Computed values

Compound	Symmetry	Case	Theory	Remark	Result	expt.
AgBiO2	R-3m	-	DFT (PBEsol)	doubtful: the cell is unstable against strain in DFT	elastic constant C11 167.0 GPa; elastic constant C12 121.5 GPa; elastic constant C13 82.91 GPa; elastic constant C33 94.37 GPa; elastic constant C44 -13.05 GPa	-
InAl2PAs2	I-4m2	-	DFT (PBEsol)	without LO-TO splitting	highest zone-center phonon frequency 396 cm-1	-
cubic BP	-	at 5 GPa	DFT (PBE)	-	calculated smallest direct gap 3.435 eV	BP (F-43m): smallest direct gap 4.25 eV (film, photo- and electroreflectance)
3C-SiC	F-43m	+4.5% uniaxial strain along [111], other dimensions held	DFT (PBEsol)	-	energy relative to the unstrained cell 32.79 meV/atom; uniaxial stress, positive in tension 22.00 GPa	-
LaAuGe	P63mc	-	r2SCAN meta-GGA	doubtful	density of states within about 0.2 eV of the Fermi level 0.203 states/eV per atom	-
Mg2FeH6	Fm-3m	-	DFT-LDA	doubtful: it includes the strain energy of another functional's geometry	formation energy -0.56 eV/atom	formation enthalpy -232 kJ/mol, or -0.267 eV per atom (from the van 't Hoff equation)
NbZr3N4	P-6m2	-	DFT (PBEsol)	-	resistivity from phonons at 300 K (in the basal plane) 73.12 μΩ cm; resistivity from phonons at 300 K (along c) 13.52 μΩ cm; electron-phonon coupling constant λ 0.484; electrons' mean free path at 300 K 5.135 nm	-
ZrMoSi2	R-3m	-	DFT (PBEsol)	-	elastic constant C13 136.1 GPa; elastic constant C33 169.1 GPa; elastic constant C44 103.6 GPa; Drude plasma energy (mean over directions) 3.842 eV; Drude plasma energy (in the basal plane) 4.364 eV; Drude plasma energy (along c) 2.489 eV	-
Ru2GeTi	P4/mmm	-	r2SCAN meta-GGA	-	mean Fermi velocity 3.557 10⁵ m/s	-
WNbC	R3m	-	DFT (PBE)	-	volume 13.4 Å³/atom	-
RuNbN	P4/nmm	-	DFT (PBEsol)	-	resistivity times mean free path, ρλ (along c) 23.96 10⁻¹⁶ Ω m²	-
TiIr3	I4/mmm	-	r2SCAN meta-GGA	-	formation energy -0.64 eV/atom	-
AlBNP	P3m1	(0001)-plane biaxial strain: +2.4%	DFT (PBEsol)	-	lattice constant a 3.231 Å; lattice constant c 5.266 Å; density 2.888 g/cm³; mean distance to the nearest neighbour 1.784 Å; shortest distance from B to its first shell of neighbours 1.595 Å; longest distance from B to its first shell of neighbours 1.595 Å	-
YRu2Ge2	I4/mmm	-	r2SCAN meta-GGA	-	density of states within about 0.2 eV of the Fermi level 0.478 states/eV per atom	-
C15 SrPd2	-	-	r2SCAN meta-GGA	-	density 8.231 g/cm³; mean distance to the nearest neighbour 2.937 Å; lattice constant a 7.856 Å; mean distance from the Pd site to its 6 nearest neighbours 2.778 Å	density 8.474 g/cm³ (Cu2Mg type (C15)), a = 7.81 Å (MgCu2 type)
Nb2InC MAX phase	P6_3/mmc	-	DFT (PBEsol)	-	density of states within about 0.2 eV of the Fermi level 0.439 states/eV per atom	-
HfPtSi	F-43m	biaxially strained by +1.5% in the (111) plane, cell otherwise fixed	GW (G0W0 from PBE)	-	calculated band gap 1.52 eV	-
WNbAlC	P-6m2	-	DFT-LDA	-	volume 13.5 Å³/atom	-
NaSnSi	P4/nmm	-	DFT (PBEsol)	without LO-TO splitting	highest zone-center phonon frequency 249 cm-1	-
rutile SnO2	-	-	PET-OMAD-S (machine-learned potential)	-	shear modulus (Hill average) 61.43 GPa; Young's modulus (Hill average) 165.7 GPa; elastic constant C11 194.0 GPa; elastic constant C12 178.6 GPa; elastic constant C13 136.5 GPa; elastic constant C33 387.4 GPa	shear modulus 101 GPa (single crystal, Voigt-Reuss-Hill average of ultrasonic elastic constants), Young's modulus 236 GPa (298 K), C11 261.7 GPa (single crystal), C12 177.2 GPa (cassiterite (rutile structure), 298 K), C13 155.5 GPa (cassiterite (rutile structure), 298 K), C33 449.6 GPa (cassiterite (rutile structure), 298 K)
alpha′-Ag3In	Pm-3m	at 2.5 GPa	DFT-LDA	doubtful	density of states within about 0.2 eV of the Fermi level 0.278 states/eV per atom	-
CdZn2S3	I-4m2	-	DFT (PBEsol)	-	lowest optical phonon at the zone centre (negative if imaginary) 60.02 cm⁻¹; mean electronic relative permittivity 6.212; mean lattice thermal conductivity at 300 K 13.11 W/(m K); lattice thermal conductivity across the c axis at 300 K 14.47 W/(m K); mean lattice thermal conductivity at 300 K with a single isotope of each element 14.00 W/(m K); long-wavelength refractive index (mean over directions) 2.492	-
AlN	F-43m	-	DFT-LDA	-	volume 10.3 Å³/atom	AlN (P63mc): volume 10.43 Å³/atom (diffraction)
rock-salt LaP	Fm-3m	uniaxial strain ε = +0.75% along [001]	DFT (PBEsol)	-	density of states within about 0.2 eV of the Fermi level 0.110 states/eV per atom; energy relative to the unstrained cell 0.774 meV/atom; uniaxial stress, positive in tension 1.239 GPa	-